Calculated properties

r2SCAN+rVV10 run on (010)-oriented TiIrGe surface (Pnma, orthorhombic), 5.9 Å slab finished: computed bandgap energy = 0.0 eV; vs observed: bulk TiIrGe (Pnma): band gap = 0 eV (a metal, no gap)